Simulation summary

smithsonite (zinc carbonate) (space group #167), -1% biaxial strain in the (11-20) plane
functional: HSE
calculated band gap: 5.82 eV

Sr2PdO4 (space group Cmmm)
functional: GGA-PBEsol
calculated band gap: 0.63 eV

MnPt2Ga (space group Fm-3m)
functional: r²SCAN
calculated band gap: 0.00 eV

Ba$_{2}$SeF$_{2}$ (space group #139)
functional: ωB97X
calculated band gap: 8.32 eV

CdZn7Te8 (space group P3m1)
functional: r2SCAN0
calculated band gap: 2.90 eV

NaAcSbH (space group #187), +2% uniaxial strain along [0001]
functional: rVV10
calculated band gap: 0.87 eV

Ag$_{5}$InO$_{4}$ (space group #10)
functional: GGA-PBEsol
calculated band gap: 0.00 eV

cadmium sulfide (space group #160), +1.5% biaxial strain in the (0001) plane
functional: r²SCAN
calculated band gap: 1.56 eV
expt.: unstrained CdS (wurtzite, P63mc): band gap = 2.45 eV

Mg$_{2}$Zn$_{2}$CdS$_{2}$Te$_{3}$ (space group #8)
functional: GGA-PBEsol
calculated band gap: 0.91 eV

Mg3BN3 (space group P4/mmm), at 5 GPa
functional: B1WC
calculated band gap: 1.26 eV

ZnSiN2 (space group I-42d), at 4.5 GPa
functional: DD-RSH-CAM
calculated band gap: 5.38 eV

P4Te3 (space group R-3m)
functional: HSEsol
calculated band gap: 0.00 eV

MgHg$_{3}$RhNi (space group #12), at 12 GPa
functional: BLYP
calculated band gap: 0.00 eV

CdZn$_{3}$Se$_{3}$Te (space group #160), on the lattice of MgZn3Se3Te
functional: GW (G0W0 from r2SCAN)
calculated band gap: 1.79 eV

orthorhombic CuGeO3 (space group Pmma), -0.5% uniaxial strain along [010]
functional: PBEsol+DMFT
remark: not the ground state
calculated band gap: 3.15 eV
expt.: unstrained CuGeO3 (Pmma): optical gap = 3.5 eV (roughly, at an unstated temperature, from the absorption edge)

Na2LiTlI4 (space group Cmmm), +1% biaxial strain in the (010) plane, other dimensions held
functional: GGA-PBEsol
calculated band gap: 2.70 eV

InAlN$_{2}$ (space group #166), +0.8% biaxial strain in the (11-20) plane
functional: GLLB-SC
calculated band gap: 3.01 eV
expt.: Al0.5In0.5N (alloy, wurtzite, P63mc): optical gap = 2.56 eV (film, sputtered on sapphire, degenerate n-type 10^20-10^21 cm-3, Burstein-Moss shifted)

Hf$_{3}$ZrSe$_{5}$Te$_{3}$ (space group #156)
functional: HSE
calculated band gap: 0.00 eV

TiSnPtS$_{6}$ (space group #146)
functional: HSE06+D3(BJ)
calculated band gap: 1.19 eV

KCs$_{2}$BP$_{2}$ (space group #139)
functional: HSE
calculated band gap: 1.63 eV

BaTiN2 (space group P4/nmm)
functional: RS-DDH
calculated band gap: 1.33 eV

quartz-type germanium dioxide
functional: M06
calculated band gap: 5.84 eV
expt.: band gap = 6.6 eV (hexagonal, quartz type)

Ge$_{2}$BiGaSe$_{5}$ (space group #8), on the lattice of Ge2BiSbSe5
functional: evGW0@r2SCAN
calculated band gap: 0.78 eV

BeCd$_{3}$S$_{4}$ (space group #121)
functional: GGA-PBEsol
calculated band gap: 1.63 eV